Computed values

| Compound | Symmetry | Theory | Atomic volume [Å³/atom] | measured |
|---|---|---|---|---|
| trigonal Li6OTe2 | No. 164 | r2SCAN | 17 | - |
| tetragonal Li2Ca2SeTeF2 | No. 99 | r2SCAN+rVV10 | 18 | - |
| tetragonal InPdIrSc | No. 119 | optB88-vdW | 17 | - |
| trigonal SnGe4Si7 | No. 156 | r2SCAN+SOC | 22 | - |
| rhombohedral Bi2Sr3 | No. 148 | PET-OMat-S (machine-learned potential) | 41 | - |
| orthorhombic Nb | No. 70 | PBEsol | 18 | Nb (Im-3m): volume = 18.07 Å³/atom (diffraction) |
| cubic CuAg7 | No. 225 | SG4 | 16 | - |
| monoclinic ordered Mg0.5Cd1.5Rh2Ge | No. 8 | r2SCAN | 17 | - |